{"compound": "RbLuO2", "space_group": "R-3m", "method": "HSE06", "remark": "without LO-TO splitting", "highest zone-center phonon frequency [cm⁻¹]": 496}
{"compound": "Ga3O3(PO4)", "space_group": "R3m", "method": "r2SCANh", "remark": "without LO-TO splitting", "highest zone-center phonon frequency [cm⁻¹]": 1156}
{"compound": "K2B4O7", "space_group": "P-1", "method": "PBE0", "remark": "without LO-TO splitting", "highest zone-center phonon frequency [cm⁻¹]": 1472}
{"compound": "Sr3Al2As4", "space_group": "C2/c", "method": "r2SCANh", "remark": "without LO-TO splitting", "highest zone-center phonon frequency [cm⁻¹]": 351}
{"compound": "Li3B3As2O9", "space_group": "P21/c", "method": "r2SCANh", "remark": "without LO-TO splitting", "highest zone-center phonon frequency [cm⁻¹]": 1584}
{"compound": "scheelite LiLuF4", "method": "PBE0", "remark": "without LO-TO splitting", "highest zone-center phonon frequency [cm⁻¹]": 461}
{"compound": "ordered Mg0.6Hg0.4Se", "space_group": "I-4m2", "method": "r2SCAN+rVV10", "remark": "without LO-TO splitting", "highest zone-center phonon frequency [cm⁻¹]": 320}
{"compound": "wallisite (TlPbCuAs2S5)", "method": "r2SCANh", "remark": "without LO-TO splitting", "highest zone-center phonon frequency [cm⁻¹]": 385}
{"compound": "Sr3Ga2As4", "space_group": "C2/c", "method": "r2SCANh", "remark": "without LO-TO splitting", "highest zone-center phonon frequency [cm⁻¹]": 242}
{"compound": "CaAgVO4", "space_group": "Pnma", "method": "r2SCAN+U", "remark": "without LO-TO splitting", "highest zone-center phonon frequency [cm⁻¹]": 889}
{"compound": "MgZn4Se5", "space_group": "P3m1", "method": "HSE06", "remark": "without LO-TO splitting", "highest zone-center phonon frequency [cm⁻¹]": 337}
{"compound": "Mn2VO5", "space_group": "Pnma", "method": "r2SCAN+U", "remark": "without LO-TO splitting", "highest zone-center phonon frequency [cm⁻¹]": 926}
{"compound": "Ca3VN3", "space_group": "Cmcm", "method": "r2SCAN", "remark": "without LO-TO splitting", "highest zone-center phonon frequency [cm⁻¹]": 776}
{"compound": "AgF", "space_group": "Pm-3m", "method": "PBE0", "remark": "without LO-TO splitting", "highest zone-center phonon frequency [cm⁻¹]": 124, "observed": "AgF (Fm-3m): zone-centre TO phonon = 176 cm⁻¹ (low temperature)"}
{"compound": "LiAlTe2", "space_group": "I-42d", "method": "r2SCAN+rVV10", "remark": "without LO-TO splitting", "highest zone-center phonon frequency [cm⁻¹]": 343}
{"compound": "Ga2SiS", "space_group": "I-42d", "method": "r2SCANh", "remark": "without LO-TO splitting", "highest zone-center phonon frequency [cm⁻¹]": 418}
{"compound": "CsLuCdTe3", "space_group": "Cmcm", "method": "HSE06", "remark": "without LO-TO splitting", "highest zone-center phonon frequency [cm⁻¹]": 169}
{"compound": "chalcopyrite BeSiAs2", "method": "r2SCANh", "remark": "without LO-TO splitting", "highest zone-center phonon frequency [cm⁻¹]": 561}
{"compound": "Li2BaGeS4", "space_group": "I-42m", "method": "HSE06", "remark": "without LO-TO splitting", "highest zone-center phonon frequency [cm⁻¹]": 396}
{"compound": "Pb3SnTe4", "space_group": "P4/mmm", "method": "r2SCAN+rVV10", "remark": "without LO-TO splitting", "highest zone-center phonon frequency [cm⁻¹]": 110, "observed": "Sn0.25Pb0.75Te (alloy, Fm-3m): highest zone-centre phonon = 35.7 cm⁻¹ (film, 300 K, infrared reflectivity)"}
{"compound": "Zn3V2O8", "space_group": "Cmce", "method": "r2SCAN", "remark": "without LO-TO splitting", "highest zone-center phonon frequency [cm⁻¹]": 899}
{"compound": "epsilon-Ag2V4O11", "method": "HSE06", "remark": "without LO-TO splitting", "highest zone-center phonon frequency [cm⁻¹]": 1066}
{"compound": "NbO(AsO4)", "space_group": "P4/n", "method": "r2SCAN", "remark": "without LO-TO splitting", "highest zone-center phonon frequency [cm⁻¹]": 980}
{"compound": "K2SrP4O12", "space_group": "I-4", "method": "PBE0", "remark": "without LO-TO splitting", "highest zone-center phonon frequency [cm⁻¹]": 1288}
{"compound": "zinc-blende InP", "space_group": "F-43m", "method": "r2SCANh", "remark": "without LO-TO splitting", "highest zone-center phonon frequency [cm⁻¹]": 300, "observed": "highest zone-centre phonon = 306.9 cm⁻¹ (zinc blende (B3), confocal micro-Raman)"}
{"compound": "zircon-type TaBO4", "method": "PBE0", "remark": "without LO-TO splitting", "highest zone-center phonon frequency [cm⁻¹]": 1015}
{"compound": "CoCr2O4 spinel", "method": "r2SCAN+U", "remark": "without LO-TO splitting", "highest zone-center phonon frequency [cm⁻¹]": 686, "observed": "highest zone-centre phonon = 687.6 cm⁻¹ (single crystal, 300 K, Raman)"}
{"compound": "ordered Mg0.75Cd0.25S", "space_group": "R-3m", "method": "HSEsol", "remark": "without LO-TO splitting", "highest zone-center phonon frequency [cm⁻¹]": 389}
{"compound": "spinel ZnGa2O4", "space_group": "Fd-3m", "method": "r2SCAN0", "remark": "without LO-TO splitting", "highest zone-center phonon frequency [cm⁻¹]": 746, "observed": "highest zone-centre phonon = 714 cm⁻¹ (Raman)"}
{"compound": "KClO4", "space_group": "F-43m", "method": "HSE06", "remark": "without LO-TO splitting", "highest zone-center phonon frequency [cm⁻¹]": 1144}
{"compound": "Ca2ScNbO6", "space_group": "P2_1/c", "method": "r2SCANh", "remark": "without LO-TO splitting", "highest zone-center phonon frequency [cm⁻¹]": 808}
{"compound": "alpha-CaSiO3", "space_group": "C2/c", "method": "r2SCAN+rVV10", "remark": "without LO-TO splitting", "highest zone-center phonon frequency [cm⁻¹]": 1176}